{"formula": "w-BN", "sg": "P63mc", "case": "(10-10) surface, 6.6 Å film", "xc": "non-SCC DFTB+LJ (tight binding)", "computed band gap [eV]": 3.79, "observed": "bulk BN (h-BN, P63/mmc): band gap = 6.1 eV"}
{"formula": "hexagonal graphite (C)", "case": "freestanding sheet, 4-layer", "xc": "rev-vdW-DF2", "computed band gap [eV]": 0.00, "observed": "C (P63/mmc): band gap = 0.0 eV (film, 1 layer, electrical transport in field-effect transistors)"}
{"formula": "LiPN2", "sg": "I-42d", "case": "(110) surface, 8.1 Å film", "xc": "DFT (PBE)", "computed band gap [eV]": 2.88}
{"formula": "ordered In0.5Ga0.5P0.5As0.5", "sg": "#160", "xc": "HSE06@PBE", "computed band gap [eV]": 0.74}
{"formula": "MoW2S3Se3", "case": "freestanding sheet", "xc": "HSEsol", "computed band gap [eV]": 2.21}
{"formula": "Mn", "sg": "#225", "case": "(001) facet, slab thickness = 13.8 Å", "xc": "DFT (r2SCAN)", "remark": "doubtful", "computed band gap [eV]": 0.00, "observed": "bulk Mn (phase not stated): band gap = 0 eV (a metal, no gap)"}
{"formula": "ordered In0.5Al0.375Ga0.125P", "sg": "#156", "xc": "DFT (PBEsol)", "computed band gap [eV]": 1.26}
{"formula": "ordered Sn0.5Ge0.5SSe", "sg": "#10", "xc": "HSE03", "remark": "doubtful: the step to a band edge, which was taken from another method's bands, may not hold here", "computed band gap [eV]": 0.55}
{"formula": "ordered SnS1.5Se0.5", "sg": "#8", "case": "freestanding sheet, 1 ML", "xc": "r2SCAN+rVV10", "computed band gap [eV]": 1.44}
{"formula": "Ag10SbPS8", "sg": "#8", "xc": "SCAN", "computed band gap [eV]": 1.04}
{"formula": "rock-salt RbH", "case": "(110) facet, slab thickness = 4.2 Å", "xc": "TPSS", "computed band gap [eV]": 2.66, "observed": "bulk RbH (Fm-3m): optical gap = 4.91 eV (at an unstated temperature, by optical transmission)"}
{"formula": "Cs2PtC2", "sg": "#164", "xc": "DFT (PBE)", "computed band gap [eV]": 1.25}
{"formula": "BiSbTe", "sg": "#156", "case": "(11-20) facet, slab thickness = 4.4 Å", "xc": "DFT (PBE)", "computed band gap [eV]": 0.00}
{"formula": "zinc-blende Si0.5Ge0.5", "case": "(110) facet, 15.7 Å film with H-terminated surfaces", "xc": "PBE0@PBE", "computed band gap [eV]": 2.07, "observed": "Si0.5Ge0.5 (alloy, amorphous): optical gap = 1.43 eV (film, hydrogenated a-Si,Ge:H, about 50 at.% Ge, magnetron sputtered, Tauc plot)"}
{"formula": "BP", "sg": "#194", "case": "freestanding sheet, 5-layer", "xc": "hybrid DFT (HSE06)", "computed band gap [eV]": 0.38, "observed": "bulk BP (F-43m): band gap = 2.1 eV (indirect)"}
{"formula": "BiSbTe3", "sg": "Immm", "case": "(100) surface, 4.6 Å film", "xc": "DFT (PBE)", "computed band gap [eV]": 0.00}
{"formula": "ordered Mg0.5Zn0.5S0.5Se0.5", "sg": "#160", "xc": "HSE06@PBE", "computed band gap [eV]": 2.72}
{"formula": "Cs2NaInCl6", "sg": "#225", "case": "(110) facet, slab thickness = 11.1 Å", "xc": "HSE06@PBE", "computed band gap [eV]": 4.34, "observed": "bulk Cs2NaInCl6 (Fm-3m): optical gap = 4.9 eV (powder, UV-vis absorption)"}
{"formula": "MgZn2Te3", "sg": "#156", "case": "(11-20) facet, slab thickness = 4.4 Å", "xc": "DFT-LDA", "computed band gap [eV]": 2.44}
{"formula": "SnO", "sg": "#31", "case": "freestanding sheet, 1 ML", "xc": "DFT-LDA", "computed band gap [eV]": 2.48, "observed": "SnO (P4/nmm): optical gap = 4.2 eV (nanostructure, 1 layer, electron energy-loss onset)"}
{"formula": "ordered Cd0.5Zn0.5O", "sg": "#123", "xc": "DFT (PBEsol)", "computed band gap [eV]": 0.00}
{"formula": "Al2Se3", "sg": "#9", "case": "(010) facet, slab thickness = 6.7 Å", "xc": "PBE0@PBE", "computed band gap [eV]": 3.69, "observed": "bulk Al2Se3 (α, monoclinic, Cc): band gap = 3.1 eV"}
{"formula": "ordered IrPdGe0.75Si1.25", "sg": "#6", "xc": "DFT (PBE)", "computed band gap [eV]": 0.00}
{"formula": "ST12 Ge", "case": "(001) facet, 7.2 Å film with H-terminated surfaces", "xc": "hybrid DFT (HSE06)", "computed band gap [eV]": 2.04}